## La4Y2O9 (C2/m), +0.8% biaxial strain in the (001) plane
r2SCAN results
calculated minimum vertical band gap: 4.429 eV

## Ca4Bi2PN (Amm2, #38)
r²SCAN+SOC results
remark: doubtful: it includes the strain energy of another functional's geometry
formation energy from the elements: -0.9 eV per atom

## Zr3Mn2Ge6 (Pmmn, #59)
PBE results
net magnetic moment μ: 0.4 Bohr magnetons per atom

## MoWO5 (Cmcm, #63)
vdW-DF-cx+U results
remark: doubtful: it includes the strain energy of another functional's geometry
total-energy difference E − E(ordered I4mm): -2.215 meV/atom

## TaW4Ge3Si7 (Cm, #8)
PBEsol results
electronic density of states near the Fermi level (within about 0.4 eV): 0.247 states/eV per atom

## Ti3VO8 (C2/m, #12)
WC results
highest spin moment of any atom: 0.823 μ_B

## HO (P4_12_12, #92)
LDA results
incompressibility: 47 GPa
measured: bulk modulus 13.6 GPa (solid)

## ZrTa2C3 (C2/m, #12), +0.75% biaxial strain in the (001) plane
PBEsol results
average volume per atom: 12 A^3/atom

## ordered Ga0.75Al0.25P (Pmm2, #25), -1% uniaxial strain along [001]
PBE+D3(BJ) results
m_e*: 0.31 m0

## Li2H (P-3m1, #164)
SevenNet-0 (machine-learned potential) results
remark: without LO-TO splitting
highest phonon wavenumber at q = 0 (without LO–TO splitting): 611 cm⁻¹

## RbAu3Se2 (P-3m1, #164), +2.4% biaxial strain in the (0001) plane
PBEsol results
average volume per atom: 28 A^3/atom
measured: unstrained RbAu3Se2 (P-3m1): volume 28.17 Å³/atom (diffraction)

## ordered In1.5Al0.5O3 (R3, #146), +0.8% biaxial strain in the (0001) plane
HSE06@PBE results
calculated energy band gap: 3.4 eV

## Mo2S3Se (P3m1), -2% uniaxial strain along [0001]
PBE+D3(BJ) results
m_e*: 0.56 m0

## Sb2STe2 (R3m, #160)
HSE06@PBE results
calculated energy band gap: 0.6 eV

## In3P2As (Imm2, #44)
GW (G₀W₀@PBE) results
calculated energy band gap: 0.8 eV

## vacancy-ordered double perovskite caesium hafnium iodide
PBEsol results
remark: doubtful
m_e*: 0.94 m0

## rock-salt hafnium mononitride (Fm-3m, #225)
PBE results
elastic stiffness constant C44: 116.3 GPa
Poisson's ratio (Voigt–Reuss–Hill average): 0.260
longitudinal sound speed in the polycrystalline material: 5.912 km/s
transverse acoustic velocity v_T in polycrystalline form: 3.368 km/s
θ_D from elastic constants: 491.6 K
measured: C44 150 GPa (295 K, neutron scattering), Poisson's ratio 0.28 (sound velocity), Debye temperature 291 K (NaCl type, 298 K, diffraction, X-ray Debye-Waller factors)

## Mo2Co (Fm-3m, #225), at 6 GPa
EAM (force field) results
average volume per atom: 17 A^3/atom

## BiNb2Ge2Sb (P4mm), -0.8% biaxial strain in the (100) plane
PBEsol results
electronic density of states near the Fermi level (within about 0.2 eV): 0.281 states/eV per atom
strain energy per atom: 2.057 meV/atom
half-trace of the in-plane stress tensor (compression negative): -1.982 GPa

## Ni6In2BiSb (Pmm2), -1% biaxial strain in the (100) plane
PBEsol results
calculated energy band gap: 0.0 eV

## C15 HfZn2
WC results
calculated energy band gap: 0.0 eV
measured: band gap 0 eV (cubic Laves, MgCu2 type, a metal, no gap)

## In2O3 (Pbca), +2.25% shear strain between [100] and [001]
r²SCAN+D3(BJ)-ATM results
remark: doubtful
hole conductivity effective mass (directional harmonic mean): 2.488 m0

## cubic potassium trifluorozincate, +2% uniaxial strain along [001], other dimensions held
rSCAN results
calculated minimum vertical band gap: 6.335 eV

## platinum diselenide, atomically thin sheet, +2% biaxial strain in its plane
GFN1-xTB (tight binding) results
lowest Γ-point phonon frequency excluding acoustic modes (imaginary reported as negative): 145.4 cm⁻¹